Computed values

HSE06@PBE predicts that ordered Ga0.25Al0.75N (#115) (+1% axial strain in the [001] direction) has a theoretical band gap of 4.5 eV. When Ga0.25Al0.75N (alloy, wurtzite, P63mc) is measured, the band gap is 5.25 eV (film, 300 K, deep-UV photoluminescence).

PBEsol+D3 predicts that wurtzite ZnS (#186) ((0001) in-plane biaxial strain of +1%) has a theoretical band gap of 2.1 eV. When unstrained ZnS (2H, P63mc) is measured, the band gap is 3.91 eV (2 K, gap at Gamma).

GW (G₀W₀@PBE) predicts that CuAu-ordered In0.5Ga0.5P has a theoretical band gap of 1.6 eV. When In0.5Ga0.5P (alloy, F-43m) is measured, the band gap is 1.85 eV (direct).

DFT (LDA) gives AlBAs2 (#156) a theoretical band gap of 0.2 eV.

PBE+D3(BJ) predicts that AlB2N3 (#119) ((001) in-plane biaxial strain of -0.8%) has a theoretical band gap of 3.1 eV.

DFT (LDA) predicts that TaV (#221) has a theoretical band gap of 0.0 eV.

DFT (r2SCAN) predicts that rock-salt SrS (#225) (pressure: 6 GPa) has a theoretical band gap of 2.7 eV. Experimentally, SrS (Fm-3m) at ambient pressure has a band gap of 4.1 eV.

DFT (PBE) gives Al3PN2 (#156) a theoretical band gap of 0.0 eV.

HSE06@PBE gives HfSe2 (#14) a theoretical band gap of 1.2 eV. As measured, HfSe2 (P-3m1) has a band gap of 1.1 eV.

HSE06@PBE predicts that GaBP2 (#115) ((001) in-plane biaxial strain of +2%) has a theoretical band gap of 1.3 eV.

hybrid DFT (HSE06) gives rock-salt CaO a theoretical band gap of 5.2 eV. Experimentally, CaO (Fm-3m) has a band gap of 6.9 eV (rocksalt).

optB88-vdW gives ZrGa3 (#139) (lattice fixed to that of TiGa3) a theoretical band gap of 0.0 eV.